Calculated properties

Calculations on LaTaO4 (space group P-4m2) with GGA-PBE yield an atomic volume of 12.7 Å³/atom. As measured, LaTaO4 (Cmc21) has a volume of 13.72 Å³/atom (diffraction).
Calculations on In2AlSb3 (space group Imm2) with r²SCAN (remark: without LO-TO splitting) yield a highest Γ-point phonon frequency of 303 cm^-1.
Calculations on rock-salt CdTe (space group Fm-3m) with r²SCAN (remark: without LO-TO splitting) yield a highest Γ-point phonon frequency of 71 cm^-1. Experiment gives CdTe (F-43m) a highest zone-centre phonon of 141 cm⁻¹ (Raman scattering).
With PBEsol+D3(BJ), we obtain for Mg2SnSiO6 (space group R3, no. 146) ((0001) biaxial strain, ε∥ = +3%, ε⊥ = 0) a me* of 0.35 m_0.
With GGA-PBEsol, we obtain for TiVCu3Cd3 (space group P4mm, no. 99) a formation enthalpy of 0.16 eV per atom.
With PBE+U, we obtain for K2Mn2Ta4O13 (space group C2/m) an atomic volume of 14.9 Å³/atom.
With GGA-PBEsol, we obtain for ZrTiS4 (space group P-4m2, no. 115) a formation enthalpy of -1.19 eV per atom.
Calculations on TaWS3Se (space group P3m1, no. 156) with vdW-DF-C09 yield an electronic DOS in a window of about ±0.2 eV centered on the Fermi energy of 0.405 states/eV per atom.